Computed values

We ran DFT-r2SCAN on ZnHgCd<sub>2</sub>Se<sub>4</sub> (R3m) (remark: doubtful) and found that its average κ<sub>L</sub> at 300 K is 1.493 W/m-K, its c-axis component of the lattice thermal conductivity tensor at 300 K is 0.933 W/m-K and its average lattice thermal conductivity of the isotopically pure crystal at 300 K is 1.509 W/m-K.

In experiments on GaSb (F-43m) at ambient pressure, the thermal conductivity is 40 W/(m K) (300 K). We ran PET-OMat-S (machine-learned potential) on zinc-blende GaSb (F-43m) (under 4.5 GPa pressure) and found that its average κ<sub>L</sub> at 300 K is 25.31 W/m-K and its average lattice thermal conductivity of the isotopically pure crystal at 300 K is 26.04 W/m-K.

When SnHg<sub>2</sub>GeAs<sub>4</sub> (I-4) is calculated with DFT-PBEsol (remark: doubtful; metallic, and in good metals electrons carry most of the heat; the lattice part leaves out scattering by electrons, so may be too high), the average κ<sub>L</sub> at 300 K is 1.364 W/m-K, the c-axis component of the lattice thermal conductivity tensor at 300 K is 1.184 W/m-K and the average lattice thermal conductivity of the isotopically pure crystal at 300 K is 1.369 W/m-K.

In the lab, CrSi2 (P6222) shows a thermal conductivity of 6.28 W/(m K), a thermal conductivity of 10.5 W/(m K) (single crystal, in the basal plane, 300 K, less the electrons' part) and a thermal conductivity of 14.5 W/(m K) (single crystal, along c, 300 K, less the electrons' part). We ran PET-OMat-S (machine-learned potential) on C40 CrSi<sub>2</sub> and found that its average κ<sub>L</sub> at 300 K is 19.98 W/m-K, its phonon thermal conductivity perpendicular to the c-axis at 300 K is 18.46 W/m-K, its c-axis component of the lattice thermal conductivity tensor at 300 K is 23.03 W/m-K and its average lattice thermal conductivity of the isotopically pure crystal at 300 K is 20.77 W/m-K.